Calculated properties

PET-OMAD-S (machine-learned potential) run on zinc-blende GaN (F4̄3m) finished: volume = 11.4 Å^3/atom [experimental value: GaN (P63mc): volume = 11.52 Å³/atom (diffraction)]
GW (G0W0@PBE) run on ordered Sn₀.₂₅Si₀.₇₅O₂ (C2) finished: calculated bandgap = 6.62 eV
DFT-PBE run on ZnBeS₂ (P3m1) finished: unit-cell edge length a = 3.640 Å, c = 6.029 Å, density = 3.325 g cm⁻³, average nearest-neighbour interatomic distance = 2.176 Å, minimum first-shell distance around Zn = 2.300 Å, longest Zn bond length in the first coordination shell = 2.337 Å
PET-MAD-S 1.6 (machine-learned potential) run on PdSe2 (Pa-3) finished: lowest q = 0 optical phonon frequency ν_opt (minus sign if imaginary) = 68.99 cm^-1
DFT-PBEsol run on ordered Hf₀.₅Zr₀.₅ (P6̄m2), -1.5% biaxial strain in the (0001) plane finished: average DOS within approximately ±0.2 eV of the Fermi level = 0.921 states/eV per atom, average in-plane stress (tensile positive) = -2.768 GPa
PBE0@PBE run on C₅SnN₈ (I4̄), at 6 GPa finished: calculated bandgap = 2.92 eV
DFT-PBEsol run on TaLi₇As₄ (C2/c) finished: ΔE_f = -0.66 eV/atom
PET-OMat-S (machine-learned potential) run on NiWP₂ (P3̄m1) (remark: without LO-TO splitting) finished: ω_max(Γ) = 384 cm^-1
rev-vdW-DF2 run on AlB₃N₄ (P6̄m2), at 4 GPa finished: unit-cell edge length a = 2.625 Å, c = 23.78 Å, density = 2.702 g cm⁻³, average nearest-neighbour interatomic distance = 1.557 Å, minimum first-shell distance around B = 1.516 Å, longest B bond length in the first coordination shell = 1.516 Å
DFT-r2SCAN run on AlScCu₂O₄ (C2/m), on the lattice of Cu2InAlO4 finished: electron band mass = 0.67 m_e
vdW-DF-cx run on Al₃Ir (R3̄m), -0.8% uniaxial strain along [1-100] finished: average DOS within approximately ±0.2 eV of the Fermi level = 0.398 states/eV per atom, total energy per atom referenced to zero strain = 0.548 meV per atom, uniaxial stress σ (positive in tension) = -1.538 GPa
rigid-ion Morse (force field) run on ordered MgSn₀.₅Ge₀.₅O₃ (R3) finished: single-crystal elastic constant C44 = 57.76 GPa, Poisson's ratio (Voigt–Reuss–Hill average) = 0.294, longitudinal acoustic velocity (polycrystalline average) = 7.188 km/s, v_t (polycrystal) = 3.885 km/s, Debye characteristic temperature from elastic data = 586.5 K
PET-OMAD-S+D3(BJ) (machine-learned potential) run on Mg3ZnO4 (C2/m), +2.25% shear strain between [100] and [010] finished: total energy per atom referenced to zero strain = 1.475 meV per atom, shearing stress = 2.284 GPa
DFT-PBE run on ordered LaSi₀.₅Ge₀.₅ (Pmn2₁) finished: average DOS within approximately ±0.2 eV of the Fermi level = 0.793 states/eV per atom
DFT (LDA) run on h-BN (P6₃/mmc) finished: volume = 8.6 Å^3/atom [experimental value: volume = 9.04 Å³/atom (diffraction)]
optB88-vdW run on Ir finished: Fermi-level density of states = 1.003 states/eV per atom, ⟨v_F⟩ = 7.515 10⁵ m/s, arithmetic mean of the Voigt and Reuss shear moduli = 210.4 GPa, Hill-averaged Young's modulus = 524.2 GPa, single-crystal elastic constant C11 = 568.4 GPa, single-crystal elastic constant C12 = 230.9 GPa [experimental value: shear modulus = 210 GPa (fcc, 298 K, annealed), Young's modulus = 517 GPa (fcc, 293 K, static), C11 = 580 GPa (single crystal, 300 K), C12 = 249 GPa (fcc)]